First-principles data

At the r²SCAN level, a manganese-on-indium substitution (MnIn) in InGaZnO4 (indium gallium zinc oxide) (space group #160) (substitution level 1/7) shows an a of 3.290 Å, a c-axis lattice parameter of 25.73 Å, an average distance from the dopant site to its 6 nearest neighbors of 2.073 Å and a change in cell volume per atom of -1.108 %.
At the PBEsol level, Ru substituting for Ti in α-Ti (space group P63/mmc) (1 in 36) shows an a of 2.892 Å, a c-axis lattice parameter of 4.578 Å, an average distance from the dopant site to its 12 nearest neighbors of 2.832 Å and a change in cell volume per atom of -0.863 %.
At the r²SCAN level, a hydrogen-on-carbon substitution (HC) (4-fold site) in Al8C3N4 (space group #166) (substitution level 1/9) shows an a of 3.182 Å, a c-axis lattice parameter of 56.23 Å, an average distance from the dopant site to its 4 nearest neighbors of 2.052 Å and a change in cell volume per atom of -0.421 %.
At the r²SCAN level, a germanium-on-tellurium substitution (GeTe) in hexagonal CdTe (25% Ge doping) shows an a of 4.498 Å, a c-axis lattice parameter of 7.717 Å and a change in cell volume per atom of -4.171 %.
At the r²SCAN level, the Ta-W-Cu-Al compound Ta3WCu4Al4 (space group #8) shows an a of 8.461 Å, a cell length b of 5.001 Å and a c-axis lattice parameter of 7.989 Å.
According to r²SCAN, Cu substituting for Ag in ScPd2Ag (space group P4/mmm) (1 in 8) has an a of 4.122 Å, a c-axis lattice parameter of 3.787 Å, an average distance from the dopant site to its 12 nearest neighbors of 2.794 Å and a change in cell volume per atom of -0.956 %.
According to r²SCAN, Zn8STe7 (space group #160) has an a of 4.268 Å and a c-axis lattice parameter of 83.42 Å.
According to HSE06, an arsenic-on-selenium substitution (AsSe) in K2PbSSe (space group #2) (substitution level 1/6) has an a of 4.362 Å, a cell length b of 9.129 Å, a c-axis lattice parameter of 9.573 Å, an average distance from the dopant site to its 2 nearest neighbors of 2.807 Å and a change in cell volume per atom of -0.018 %.
At the PBEsol level, B2PAs (space group #8) (biaxial ε_∥ = +1.2% in (10-10) ∥ {211}_cubic) shows an a of 5.674 Å, a cell length b of 3.327 Å and a c-axis lattice parameter of 5.751 Å.
At the r²SCAN level, a selenium-on-carbon substitution (SeC) in monoclinic Ag2CO3 (12.5% Se doping) shows an a of 3.289 Å, a cell length b of 9.730 Å, a c-axis lattice parameter of 4.835 Å, an average distance from the dopant site to its 3 nearest neighbors of 1.706 Å and a change in cell volume per atom of 2.945 %.
At the r2SCAN+D3(BJ) level, a tin-on-gallium substitution (SnGa) in beta-GaS (substitution level 1/16) shows an a of 3.595 Å, a c-axis lattice parameter of 15.54 Å, an average distance from the dopant site to its 4 nearest neighbors of 2.530 Å and a change in cell volume per atom of 1.075 %.
At the r²SCAN level, InAl2NP2 (space group #119) shows an a of 3.732 Å and a c-axis lattice parameter of 15.36 Å.
According to r²SCAN, Ba2ScIrO6 (space group Fm-3m) has an a of 8.145 Å. Experimentally, Ba2ScIrO6 (Fm-3m) has a = 8.145 Å (powder, 295 K, combined synchrotron X-ray and neutron Rietveld refinement).
According to r²SCAN, an indium-on-mercury substitution (InHg) (4-fold site) in Cs-Hg compound Cs5Hg19 (space group #87) (substitution level 1/19) has an a of 11.99 Å, a c-axis lattice parameter of 11.21 Å, an average distance from the dopant site to its 4 nearest neighbors of 2.936 Å and a change in cell volume per atom of 0.244 %.
At the HSE06 level, antifluorite Mg2C shows an a of 5.414 Å.
At the r²SCAN level, a tin-on-lead substitution (SnPb) in La5Pb3Sb (lanthanum lead antimonide) (space group #193) (8.33% Sn doping) shows an a of 9.845 Å, a c-axis lattice parameter of 7.336 Å, an average distance from the dopant site to its 13 nearest neighbors of 3.777 Å and a change in cell volume per atom of -0.219 %.